Simulation summary

CsIrF6 [R-3m, #166] by DFT-PBEsol -> spin polarization ratio near the Fermi energy -100 %, largest single-site spin moment (m_max) 1.234 μB
Y2Ru2O7 [Fd-3m] by DFT-r2SCAN -> spin polarization ratio near the Fermi energy -94.22 %, largest single-site spin moment (m_max) 1.604 μB [experimental value: ordered moment 1.36 μB (cubic pyrochlore, for Ru, neutron powder diffraction)]
EuHg [Pm-3m, #221], relaxed from Pnma by DFT-r2SCAN -> spin polarization ratio near the Fermi energy 74.82 %, largest single-site spin moment (m_max) 6.536 μB, ΔE relative to the CsCl-type structure -1.24 meV atom⁻¹
HoCo3Cu2 [P6/mmm] by DFT-PBEsol -> spin polarization ratio near the Fermi energy -72.69 %, largest single-site spin moment (m_max) 3.614 μB
TiRuO3 [R-3m] by DFT-PBEsol -> spin polarization ratio near the Fermi energy 49.84 %, largest single-site spin moment (m_max) 0.511 μB
Gd2Pd6In [P-3m1, #164] by LDA+U -> spin polarization ratio near the Fermi energy 5.76 %, largest single-site spin moment (m_max) 6.918 μB
Ca3Fe2O5Br2 [I4/mmm, #139] by DFT-r2SCAN -> spin polarization ratio near the Fermi energy -57.24 %, largest single-site spin moment (m_max) 3.961 μB
CoPt7 [Fm-3m, #225], (001) in-plane biaxial strain of -1% by DFT (LDA) -> spin polarization ratio near the Fermi energy -31.75 %, largest single-site spin moment (m_max) 2.025 μB, uniaxial magnetocrystalline anisotropy constant Ku (positive for easy axis) 0.136 MJ/m³, orbital moment of the most magnetic element 0.004 μB, E(ε) − E(0) 3.263 meV atom⁻¹, mean in-plane stress σ∥ (positive = tensile) -3.772 GPa
Hf3FeIr2 [P4/mmm, #123], (001) in-plane biaxial strain of +2.4% by DFT-PBEsol -> spin polarization ratio near the Fermi energy 20.46 %, largest single-site spin moment (m_max) 0.859 μB, E(ε) − E(0) 14.27 meV atom⁻¹, mean in-plane stress σ∥ (positive = tensile) 7.033 GPa
TlPrS2 [R-3m, #166] by DFT-PBEsol -> spin polarization ratio near the Fermi energy 100 %, largest single-site spin moment (m_max) 1.895 μB
MnFe6Ge [P-6m2] by DFT-HSE06 -> spin polarization ratio near the Fermi energy -47.84 %, largest single-site spin moment (m_max) 4.023 μB
Ba2SrFe3O9 [P-3m1], +0.75% shear strain between [11-20] and [1-100] by DFT-r2SCAN -> spin polarization ratio near the Fermi energy 31.39 %, largest single-site spin moment (m_max) 3.406 μB, shearing stress (τ) 0.788 GPa
CaLa2RhO6 [R-3, #148], (0001) in-plane biaxial strain of -1.5% by DFT-PBEsol -> spin polarization ratio near the Fermi energy -83.75 %, largest single-site spin moment (m_max) 0.539 μB, E(ε) − E(0) 4.797 meV atom⁻¹, mean in-plane stress σ∥ (positive = tensile) -3.878 GPa
Y2Ni3MnGe4 [P-4m2, #115], (001) in-plane biaxial strain of -2.4% by v2-sregTM (remark: doubtful) -> spin polarization ratio near the Fermi energy 17.80 %
Hf4MnCu [P4/mmm, #123], +1% axial strain in the [100] direction by DFT-PBEsol -> spin polarization ratio near the Fermi energy -19.99 %, E(ε) − E(0) 0.816 meV atom⁻¹, σ (uniaxial, tension positive) 1.571 GPa
La2Ni3MnPb4 [P-4m2] by MS-B86bl (remark: not the ground state; doubtful) -> spin polarization ratio near the Fermi energy -6.80 %
GaCoF6 [R-3, #148] by rMS-RPBEl -> spin polarization ratio near the Fermi energy -100 %, largest single-site spin moment (m_max) 3.197 μB
V3NiN [Pm-3m, #221], lattice parameters set to V3PtN values by DFT-HSE06 -> spin polarization ratio near the Fermi energy 17.81 %, largest single-site spin moment (m_max) 0.845 μB
Na2ScTiO4 [P2/m, #10] by DFT-PBEsol -> spin polarization ratio near the Fermi energy 65.26 %, largest single-site spin moment (m_max) 0.691 μB
BaIrGeO6 [P312], +2% biaxial strain in the (0001) plane, other dimensions held by DFT-r2SCAN -> spin polarization ratio near the Fermi energy 78.17 %, largest single-site spin moment (m_max) 1.525 μB, E(ε) − E(0) 10.31 meV atom⁻¹, mean in-plane stress σ∥ (positive = tensile) 5.861 GPa
CuGaO2 [Pm, #6] by DFT-r2SCAN -> spin polarization ratio near the Fermi energy -20.88 %, largest single-site spin moment (m_max) 0.126 μB
Cr2Co3 [I4/mmm], at 5 GPa by DFT-PBEsol (remark: doubtful) -> spin polarization ratio near the Fermi energy -13.73 %, largest single-site spin moment (m_max) 0.251 μB
Ti2FeIr2CuGa2 [P-4m2, #115], ordered, space group P-4m2, 100% unlike pairs by DFT-r2SCAN (remark: doubtful) -> spin polarization ratio near the Fermi energy 19.79 %, largest single-site spin moment (m_max) 1.595 μB
ReO3-type FeF3 [Pm-3m, #221], parallel spin configuration by DFT-PBEsol -> spin polarization ratio near the Fermi energy -37.43 %, largest single-site spin moment (m_max) 3.757 μB [experimental value: FeF3 (Fd-3m): ordered moment 3.32 μB (for Fe, by neutron scattering)]